Computed values

Measurements on Ca2NiWO6 (P21/c) find a = 5.403 Å (295 K, neutron powder diffraction, on the paper's own axes). When double perovskite Ca2NiWO6 is calculated with DFT-HSE06, the lattice constant a is 5.387 Å, the lattice constant b is 5.546 Å and the lattice constant c is 9.354 Å.